Compound  Space group  System  experiment  Theory  Remark  Calculated bandgap energy [eV]
CaPb3  Pm-3m  -  band gap 0 eV (L1_2, a metal, no gap)  GW (G₀W₀@PBE)  -  0.00
ordered Al₂SiSe₀.₅S₀.₅  No. 39  -  -  HSE06  -  0.84
LaIrCoO₆  No. 149  -  -  GAM  -  0.00
SnBr₂  No. 62  +3% uniaxial strain along [001]  unstrained SnBr2 (Pnma): band gap 3.4 eV (powder, 300 K, diffuse reflectance)  rSCAN  -  2.69
Pt₂Ni₂CuRu₃  No. 107  -  -  HSE06  -  0.00
In₄Al₃As₄P₃  No. 160  -  -  SCAN  -  0.78
Ca₃HfTiO₇  No. 107  at 12 GPa  -  r2SCAN  -  2.33
TiIr2Al  Fm-3m  -  -  PBEsol  -  0.00
MgZr₂Pt₉  No. 123  on the lattice of MgTi2Pt9  -  HISS  -  0.00
C14H12N2O4  P-1  at 1.5 GPa  -  sX-LDA  doubtful: the cell's symmetry or starting geometry may have kept it from a lower structure  3.16
Mn₅Si₃  No. 193  +1% biaxial strain in the (0001) plane  unstrained Mn5Si3 (P63/mcm): band gap 0 eV (metallic, no gap)  r2SCAN  -  0.00
SnPtS₄  No. 115  -  -  evGW@r2SCAN  -  2.49